{"formula": "orthorhombic ordered Mg0.75Cd0.25S", "sg": "Pmn21, No. 31", "xc": "HSE06", "computed band gap [eV]": 3.85}
{"formula": "triclinic GaSe2", "sg": "P-1, No. 2", "xc": "HSE06", "computed least direct gap [eV]": 1.36}
{"formula": "monoclinic GdBi11Ge12Te36", "sg": "C2, No. 5", "xc": "r2SCAN+rVV10", "remark": "the magnetic order is undecided", "largest atomic moment [μB]": 7.03}
{"formula": "cubic Ti3SnO", "sg": "Pm-3m, No. 221", "xc": "r2SCAN+rVV10", "volume [Å³ per atom]": 14.7}
{"formula": "defect chalcopyrite zinc indium selenide", "xc": "HSE06", "computed band gap [eV]": 1.94, "observed": "band gap = 1.82 eV"}
{"formula": "Zn2GaF7", "sg": "P-1", "case": "(131) surface", "xc": "r2SCAN", "surface energy [J/m²]": 0.57}
{"formula": "tetragonal Nd3Ge2Si4N11", "sg": "P4bm, No. 100", "xc": "r2SCAN", "shear modulus [GPa]": 95, "Young's modulus [GPa]": 235}
{"formula": "lithiophilite (lithium manganese(II) phosphate)", "xc": "r2SCAN+U", "density [g/cm³]": 3.46, "energy above competing phases [meV/atom]": -14, "observed": "density = 3.34 g/cm³ (lithiophilite, specific gravity)"}
{"formula": "triclinic PdV2O6", "sg": "P-1, No. 2", "xc": "r2SCAN+U+rVV10", "bulk modulus [GPa]": 115}
{"formula": "tetragonal PbSn4O10", "sg": "P42/mnm, No. 136", "case": "(110) facet", "xc": "band alignment in G0W0 (on r2SCAN's bands)", "ionisation energy by G0W0 at the most stable face [eV]": 9.26, "electron affinity by G0W0 [eV]": 6.83}
{"formula": "BaAuH", "sg": "P4/nmm", "case": "(101) surface", "xc": "r2SCAN", "surface energy [J/m²]": 0.36}
{"formula": "SrPb2Hf2S7", "sg": "Cmc21", "xc": "r2SCANh", "volume [Å³ per atom]": 24.8}
{"formula": "rhombohedral CrZr2VN4", "sg": "R-3m, No. 166", "xc": "r2SCAN", "net magnetic moment [μB per atom]": 0.00}
{"formula": "monoclinic AlWO5", "sg": "C2/c, No. 15", "xc": "r2SCAN+U", "bulk modulus [GPa]": 50}
{"formula": "monoclinic Ba3AgTeO6F", "sg": "P21/m, No. 11", "xc": "HSE06", "computed least direct gap [eV]": 2.53, "computed band gap with spin-orbit coupling [eV]": 2.51}
{"formula": "YBiO4", "sg": "P4/nbm", "xc": "HSE06+D3", "volume [Å³ per atom]": 12.6}
{"formula": "K3SbTe3", "sg": "R3m", "xc": "HSE06+D3", "computed band gap [eV]": 1.44}
{"formula": "CdSiTe3", "sg": "C2221", "xc": "G0W0 with spin-orbit coupling", "computed band gap [eV]": 2.01}
{"formula": "BeGa2Se4", "sg": "I-4", "xc": "r2SCAN+rVV10, without spin-orbit coupling, over all directions", "mean electron effective mass [electron masses]": 0.29}
{"formula": "rhombohedral TlO(OH)", "sg": "R3m, No. 160", "xc": "the RPA on parting layers (on PBEsol's orbitals, with r2SCAN+rVV10's spacing and relaxation)", "exfoliation energy by the RPA [meV/Å²]": 51.1}
{"formula": "hexagonal Fe10Ga4Te3", "sg": "P63/m, No. 176", "xc": "r2SCAN", "density [g/cm³]": 7.63, "energy above competing phases [meV/atom]": 138, "cohesive energy [eV/atom]": 3.86, "states at Fermi level [per eV per atom]": 0.40}
{"formula": "cubic Ca2As7I", "sg": "P213, No. 198", "case": "(111) facet", "xc": "r2SCAN", "surface energy [J/m²]": 0.27}
{"formula": "Y2W3O12", "sg": "P213", "xc": "r2SCAN", "volume [Å³ per atom]": 22.3}
{"formula": "rhombohedral Ca3Ag2", "sg": "R-3, No. 148", "case": "(10-11) facet", "xc": "RPBE", "adsorption energy of whole N2 in RPBE [eV]": -0.83}